Computed values

PBEsol predicts that Pb3ZnTe4 (P-43m) has a heat of formation of -0.12 eV per atom.

RPA@r2SCAN gives PbTe (P63/mmc) (started as NiAs type) a heat of formation of -0.41 eV per atom. Experimentally, PbTe (Fm-3m) has a formation enthalpy of -70.6 kJ/mol (at 298 K).